First-principles data

| Compound | Space group | Case | Theory | Remark | Result | measured |
|---|---|---|---|---|---|---|
| Hg4Zn2Se3Te3 | No. 156 | Ga at the Zn position (next to 4 Se), 1 out of 6 | r2SCAN | - | length of lattice vector a 4.418 Å; lattice constant c 21.60 Å; mean distance between the dopant and its 4 nearest neighbours 2.629 Å; atomic volume change ΔΩ/Ω_0 0.866 % | - |
| InGa2AsSb2 | Imm2 | - | PET-OMat-S+D3(BJ) (machine-learned potential) | - | atomic volume 29 Å³/atom | - |
| Bi3SeS3 | No. 11 | (010) slab, 5.7 Å thick film | HSE06 | - | density of electronic states g(E) within roughly 0.2 eV on either side of the Fermi level 0.309 states/eV per atom | - |
| rutile (titania) | - | Co at the Ti position, 1 out of 16 | r2SCAN | doubtful | net spin magnetic moment per cell 5 μ_B; largest on-site spin moment 3.215 μ_B | - |
| LaCN2F | No. 63 | (100) slab, 7.7 Å thick film | HSE06 | - | surface energy 0.6 J m-2 | - |
| TaPtS2Se2 | No. 156 | neutral antisite Pt on the Ta sublattice, relative to the pure elements, supercell of 24 atoms | rVV10 | - | energy of formation 2.0 eV | - |
| TiMoSiC3 | P3m1 | neutral C vacancy (site 2 of 6), 48-atom cell | HSE12s | - | density of electronic states g(E) within roughly 0.4 eV on either side of the Fermi level 0.137 states/eV per atom | - |
| TiW3 | No. 225 | (110) slab, 4.4 Å thick film | HSE06 | - | work function Φ 4.7 eV | - |
| Mn2FeAs | No. 216 | - | PBEsol | - | length of lattice vector a 5.632 Å; crystal density 8.947 g/cm^3; ⟨d_NN⟩ 2.439 Å; shortest interatomic distance 2.439 Å | - |
| SrVO3 | No. 11 | (010) slab, 7.9 Å thick film | HSE06 | - | ⟨d_NN⟩ 1.898 Å; separation of the film's two opposite outermost atomic planes 6.210 Å; shortest interatomic distance 1.709 Å | - |
| TaVB4 | P6/mmm | (11-20) surface, 6.1 Å film | PBEsol | - | density of electronic states g(E) within roughly 0.2 eV on either side of the Fermi level 0.275 states/eV per atom | - |
| W2Mo3S5Se5 | No. 8 | ultrathin sheet, 1 monolayer | r2SCAN+rVV10 | doubtful | E_vac − E_VBM 5.8 eV | - |
| gamma-germanium(IV) nitride | - | Re at the Ge position (6-fold site), 1 out of 12 | r2SCAN | - | length of lattice vector a 8.270 Å; mean distance between the dopant and its 6 nearest neighbours 2.062 Å; atomic volume change ΔΩ/Ω_0 2.013 % | - |
| orthorhombic molybdic oxide | - | vanadium at the Mo position, 12.5% V substitution | HISS | doubtful | computed largest gap near E_F 1.018 eV; net spin magnetic moment per cell 1 μ_B; largest on-site spin moment 0.732 μ_B | undoped MoO3 (orthorhombic layered, Pnma): band gap = 3.0 eV |
| Pb6Te3Se2S | No. 25 | - | GFN1-xTB (tight binding) | - | atomic volume 28 Å³/atom | - |
| rhombohedral BiAlO3 | R3c | Nb substituting for Bi, 1 in 8 | PBEsol | - | net spin magnetic moment per cell 2 μ_B; largest on-site spin moment 1.026 μ_B | - |
| Rh2Al3 | No. 164 | (10-10) slab, 10.8 Å thick film | rev-vdW-DF2 | doubtful | density of electronic states g(E) within roughly 0.2 eV on either side of the Fermi level 0.478 states/eV per atom | - |
| Ca3Cu7Zn2 | No. 166 | - | PBEsol | - | E_form -0.1 eV atom⁻¹ | - |
| YZr5Zn6 | Immm | neutral Zn vacancy (next to 1 Y, 6 Zn and 7 Zr), 24-atom cell | r2SCAN | doubtful: the result may have an error that comes from the set-up or the analysis | mean outward relaxation of the nearest neighbours around the defect -0.031 Å | - |
| K2SCl6 | No. 225 | neutral antisite Cl on the S sublattice, 36-site supercell | RS-DDH | doubtful | computed largest gap near E_F 1.665 eV | - |
| PtNi2Sn4 | R-3m | (0001) surface, 8.9 Å film | HISS | doubtful | work function Φ 3.9 eV | - |
| Fr2Te3 | No. 36 | (110) slab, 20.8 Å thick film | HSE12 | - | E_vac − E_VBM 4.5 eV | - |
| CaSr3Ni | No. 42 | - | MACE-MPA-0 (machine-learned potential) | - | atomic volume 43 Å³/atom | - |
| VCu2Ni | No. 119 | - | LDA | doubtful: it includes the strain energy of another functional's geometry | energy relative to the composition-weighted average of VNi3 and VCu3 in their I4/mmm forms 67.18 meV atom⁻¹ | - |